First-principles data

| compound | space group | case | functional | remark | result | experiment |
|---|---|---|---|---|---|---|
| ScCa2TaO6 | Fm-3m | using the ScPb2TaO6 cell parameters | PBEsol | - | computed min. direct gap 3.053 eV | - |
| Cs2PtAs2 | Cmcm | - | TASK | - | computed min. direct gap 1.434 eV | - |
| orthorhombic GeS | Pnma | shear strain of +5.4% between the [100] and [010] directions | r2SCAN+rVV10 | - | computed min. direct gap 1.230 eV | unstrained GeS (Pnma): smallest direct gap = 1.6 eV (single crystal, room-temperature absorption) |
| Ga2Al4P5As | P3m1 | - | evGW@r2SCAN | - | computed min. direct gap 2.946 eV | - |
| Sb2S3 | P21/m | - | HSE06 | - | computed min. direct gap 1.770 eV | Sb2S3 (Pnma): smallest direct gap = 1.72 eV (single crystal, direct, optical absorption) |
| cubic PbHfO3 | Pm-3m | - | HSE06 | - | computed min. direct gap 3.476 eV | PbHfO3 (perovskite, Pbam): band gap = 3.4 eV (optical measurement) |
| C2H6S2 | P212121 | shear strain of +1.5% between the [100] and [010] directions | rVV10 | doubtful: the cell isn't fully relaxed | computed min. direct gap 3.997 eV | - |
| InGaN2 | P-3m1 | - | OFR2 | - | computed min. direct gap 0.718 eV | In0.5Ga0.5N (alloy, wurtzite, P63mc): band gap = 1.75 eV (film, 295 K, optical absorption) |
| Hf2GeSiO8 | P-4m2 | +1.5% biaxial strain in the (001) plane | HSE06@PBE | - | computed min. direct gap 4.827 eV | - |
| Sn2Zn5S7 | R3m | - | HSE06 | - | computed min. direct gap 0.834 eV | - |
| C10H34N4Rb2O22P4 | P-1 | - | HSE06+D3 | - | computed min. direct gap 5.715 eV; hole effective mass m_h* harmonically averaged over directions 6.640 m_e | - |
| Ba2AgSbO6 | I4/m | uniaxial [001] strain of +2.4% | BLYP+D3(BJ) | - | computed min. direct gap 1.028 eV | - |
| As2S3 | P-1 | +1% biaxial strain in the (001) plane | PBE0 | - | computed min. direct gap 3.809 eV | unstrained As2S3 (phase not stated): smallest direct gap = 2.9 eV (single crystal, optical absorption and reflectivity) |
| MgCd5S3Te3 | P3m1 | - | HSE06 | - | computed min. direct gap 0.971 eV | - |
| CdTiSO6 | P-31c | - | OFR2 | - | computed min. direct gap 2.477 eV | - |
| LaCaPS | R-3m | - | HSE06 | - | computed min. direct gap 2.660 eV | - |
| BaLuTe2H | P4/mmm | using the BaLuTe2F cell parameters | PBEsol | - | computed min. direct gap 0.809 eV | - |
| MgGeO3 ilmenite | - | +1% strain along the [0001] axis, no transverse cell relaxation | DD-r2SCANH | - | computed min. direct gap 7.564 eV | unstrained MgGeO3 (Pbca): optical gap = 5.68 eV (polycrystal, 295 K, diffuse reflectance) |
| Cs2UO4 | I4/mmm | (001) biaxial strain, ε = +2.25% | optB88-vdW | - | computed min. direct gap 1.748 eV | - |
| famatinite-type In0.75Ga0.25As | - | - | HSE06 | - | computed min. direct gap 0.549 eV | In0.75Ga0.25As (alloy, F-43m): band gap = 0.57 eV (13 K, photoluminescence) |
| Sr2LiO2I | R-3m | - | PBEsol | - | computed min. direct gap 2.236 eV | - |
| Bi2Se2ICl | P3m1 | - | HSE06+D3 | - | computed min. direct gap 1.576 eV | - |
| CuInCr4Se8 | F-43m | up-up-down-down antiferromagnetic order | HSE12s | - | computed min. direct gap 1.067 eV; highest spin moment of any atom 3.122 μ_B | - |
| C9Cl5N | P-1 | - | HSE06+D3 | - | computed min. direct gap 3.467 eV | - |